Computed values

Formula; Space group; System; Functional; Remark; Volume [Å³/atom]; lab value
NbFe2In; Fm-3m; +2% biaxial strain in the (110) plane; r²SCAN; -; 14.5; -
Mg5STe4; I-4; -; r²SCAN; -; 31.2; -
ordered In0.2Ga0.8Sb; R3m, #160; under 1.5 GPa; PET-OMAD-S (machine-learned potential); -; 28.8; -
In5Ge; Cmmm, #65; -; HSE; doubtful: it relaxed to a cell whose proportions differ from the given one's by over 8%; 25.4; -
Sn5GeSi4C2; Cm, #8; -; HSE; -; 21.6; -
ZnSrNaAs; Imm2, #44; -; PET-OMat-S (machine-learned potential); -; 25.8; -
ordered Si0.5Sn0.5; Cm, #8; under 3 GPa; PET-OMat-S (machine-learned potential); -; 26.2; -
WF3; C2/m; +1.6% biaxial strain in the (001) plane; r2SCAN+rVV10; -; 11.8; -
tiemannite (mercuric selenide); -; -1% isotropic strain within the (111) plane; HSE; -; 29.2; unstrained HgSe (F-43m): volume = 27.98 Å³/atom (diffraction)
MgB2C2; I4/mcm, #140; -; r²SCAN; -; 9.1; -
AuRb2H5; I4mm, #107; +3.6% isotropic strain within the (001) plane; PET-MAD-S 1.6+D3(BJ) (machine-learned potential); -; 19.3; -
HgO; P3221; +0.8% uniaxial strain along [0001]; rVV10; -; 17.1; unstrained HgO (Imm2): volume = 16.13 Å³/atom (diffraction)
Sn2Ca; P-3m1, #164; +3% [11-20] uniaxial strain; LDA; -; 28.5; -
Na2TeBr3Cl3; Cm, #8; -; r²SCAN; -; 31.0; -
Al2Cu4NbTi; Pmm2, #25; -; GGA-PBEsol; -; 13.7; -
chalcopyrite lithium indium telluride; I-42d, #122; -; LDA; -; 31.1; -
AlSe; R3m; -; rev-vdW-DF2; -; 25.1; -
GePb2Si2C4Sn; P1, #1; +1% [001] uniaxial strain; PET-MAD-S 1.6 (machine-learned potential); -; 16.4; -
Al2Ga3N4P; R3m, #160; -1% isotropic strain within the (10-10) plane; GGA-PBEsol; -; 12.3; -
SnIn4; C2/m, #12; -; LDA; -; 25.1; -
ZrHf3C2N2; Pmm2, #25; -; r²SCAN; -; 12.2; -
BiSbV2O8; P2; +4.5% biaxial strain in the (100) plane; LDA; -; 15.1; -
CdPb3S2Se2; R3m, #160; -3% [11-20] uniaxial strain; PET-OMAD-S (machine-learned potential); -; 25.2; -
zinc-blende AlAs; F-43m; +1.5% biaxial strain in the (001) plane; GFN1-xTB (tight binding); -; 21.9; unstrained AlAs (F-43m): volume = 22.67 Å³/atom (diffraction)